First-principles data

Within HSE06, an atomically thin sheet of HfSSe (uniaxial strain of -1.6% parallel to the shortest primitive vector) is found to have a theoretical direct gap E_g,dir of 1.255 eV.
Within r2SCAN, HfS3 (hafnium trisulphide) in P2_1/m, no. 11 is found to have a theoretical E_gap of 1.23 eV. As measured, HfS3 (P21/m) has an optical gap of 2.8 eV (ZrSe3 type, optical absorption).
HfNF in F-43m, no. 216 (under uniaxial strain of -1.2% in the [111] direction) was studied in PBEsol, where its static dielectric constant κ equals 29.3.
Within PET-MAD-S 1.6 (machine-learned potential), HfTaAlC in P-3m1, no. 164 (under uniaxial strain of +2.4% in the [0001] direction) is found to have a volume of 15.4 A^3/atom.
Within PET-OMat-S (machine-learned potential), TiMoN2 in P-3m1, no. 164 is found to have a bulk modulus of 299 GPa.
HfN (hafnium(III) nitride) in P6_3/mmc, no. 194 was studied in LDA (remark: doubtful), where its mean Fermi speed equals 5.020 10⁵ m/s.
Within PBEsol, V4Fe4CO in Pmmm, no. 47 (with the lattice vectors of Mn4Fe4CO) is found to have a net magnetic moment μ of 0.36 μB per atom.
Within PBEsol, TiIrO4 in P2_1/c, no. 14 is found to have a minimum first-shell coordination distance d_min of O of 1.936 Å and a longest O bond length in the first coordination shell of 2.015 Å.
An atomically thin sheet of GaTe (gallium monotelluride) was studied in optB88-vdW, where its ionisation energy equals 5.45 eV.
Within r2SCAN, Ba2SrTi3O9 in Pmm2, no. 25 (under uniaxial strain of +1% in the [100] direction) is found to have a volume of 12.7 A^3/atom.
Within rev-vdW-DF2, Ni2OSBr2 in Pmm2, no. 25 (pressurized to 4.5 GPa) is found to have a longest Br bond length in the first coordination shell of 2.387 Å and a volume strain ε_V of -9.381 %.
Within optB88-vdW, hexagonal Na3Sb in P63/mmc is found to have a volume of 29.4 A^3/atom. As measured, it has a volume of 29.48 Å³/atom (diffraction).
Ba2ZrPbO6 in P4/mmm was studied in PBEsol, where its length of lattice vector a equals 4.232 Å, its c-axis lattice parameter equals 8.420 Å, its theoretical density equals 7.368 g cm⁻³, its mean nearest-neighbour (NN) spacing equals 2.270 Å, its minimum first-shell coordination distance d_min of Pb equals 2.116 Å and its longest Pb bond length in the first coordination shell equals 2.154 Å.
MgGe2ZrO5 in P3m1, no. 156 (ε_biax = +1.5% in the (0001) plane) was studied in LDA (remark: doubtful), where its average electron effective mass equals 0.71 m0.
Within MACE-MPA-0 (machine-learned potential), Fe5Co2Ni3 in P4/mmm, no. 123 (shear strain of +3.38% between the [001] and [110] directions) is found to have an E(ε) − E(0) of 4.132 meV atom⁻¹ and a τ of 3.419 GPa.
Within MACE-MPA-0 (machine-learned potential), NiPdSi2 in Pmn21 is found to have a bulk modulus of 159 GPa.
Within PET-MAD-S 1.6 (machine-learned potential), HfNb2Mo3N6 in P3m1 (+3% uniaxial strain along [1-100], other dimensions held) is found to have an E(ε) − E(0) of 12.95 meV atom⁻¹ and a uniaxial stress (tension positive) of 12.72 GPa.
Within PBE, NiPt2 in Fm-3m, no. 225 is found to have a volume of 16.0 A^3/atom.
GaAlN2 in P3m1, no. 156 (P3m1 ordering, 33% unlike pairs) was studied in PBEsol, where its length of lattice vector a equals 3.147 Å, its c-axis lattice parameter equals 15.28 Å, its theoretical density equals 4.740 g cm⁻³ and its mean nearest-neighbour (NN) spacing equals 1.911 Å.
Within rev-vdW-DF2, WMoO6 in P2_1/m, no. 11 (P21/m ordering, 33% unlike pairs) is found to have a ΔH_f of -2.15 eV per atom.
Within MACE-MPA-0 (machine-learned potential), CoPt5GeSi5 in Pm, no. 6 is found to have a volume of 14.3 A^3/atom.
Pd2CoNiSn2Si2 in Pm was studied in PBE, where its D(E) averaged from about 0.2 eV below to about 0.2 eV above E_F equals 0.312 states/eV per atom.
Cd3SnS2Te2 in P4/mmm, no. 123 (pressurized to 1 GPa) was studied in r2SCAN, where its volume equals 25.0 A^3/atom.
Ni2Pt2GeSi3 in Pm (+1.6% uniaxial strain along [010]) was studied in MACE-MPA-0 (machine-learned potential), where its E(ε) − E(0) equals 0.977 meV atom⁻¹ and its uniaxial stress (tension positive) equals 1.386 GPa.